Computed values

| Formula | Symmetry | Case | Functional | Remark | Result | experiment |
|---|---|---|---|---|---|---|
| In7GaAs7Sb | Cm | - | DFT (r2SCAN) | - | lattice constant a 12.20 Å; lattice constant b 8.638 Å; lattice constant c 8.654 Å | - |
| CuMnVO4 | Cmcm | - | DFT (r2SCAN) | not the ground state | lattice constant a 5.806 Å; lattice constant b 8.673 Å; lattice constant c 6.356 Å | a = 5.787, b = 8.807, c = 6.41 Å (293 K, diffraction, on the paper's own axes) |
| NiTa2O6 | P4_2/mnm | substitutional Bi impurity at the Ta site, on 1 of 8 sublattice sites | DFT (r2SCAN) | - | lattice constant a 4.740 Å; lattice constant c 9.162 Å; mean distance from the doped site to its 6 nearest neighbours 2.093 Å; change in volume per atom 1.367 % | - |
| D1a WNi4 | - | - | DFT (r2SCAN) | - | lattice constant a 5.684 Å; lattice constant c 3.515 Å | a = 5.73, c = 3.55 Å (body-centred tetragonal) |
| SbSeI | Pnma | - | r²SCAN+D3(BJ) | - | lattice constant a 8.836 Å; lattice constant b 4.139 Å; lattice constant c 10.53 Å | a = 8.708, b = 4.131, c = 10.422 Å (on the paper's own axes) |
| Au3CuIn2 | P4mm | substitutional Al impurity at the In site (next to 6 Au and 4 Cu), on 1 of 8 sublattice sites | DFT (r2SCAN) | - | lattice constant a 3.574 Å; lattice constant c 8.463 Å; mean distance from the doped site to its 10 nearest neighbours 2.775 Å; change in volume per atom -1.830 % | - |
| ordered Ba0.75Sr0.25O | Cmmm | substitutional S impurity at the O site (next to 4 Ba and 2 Sr), 12.5% S doping | hybrid DFT (HSE06) | - | lattice constant a 7.863 Å; lattice constant b 11.18 Å; lattice constant c 3.935 Å; mean distance from the doped site to its 6 nearest neighbours 2.920 Å; change in volume per atom 7.191 % | - |
| ScAu5 | P-62m | substitutional Cd impurity at the Au site (next to 10 Au and 2 Sc), on 1 of 30 sublattice sites | DFT (r2SCAN) | - | lattice constant a 5.031 Å; lattice constant c 4.907 Å; mean distance from the doped site to its 12 nearest neighbours 2.952 Å; change in volume per atom 0.404 % | - |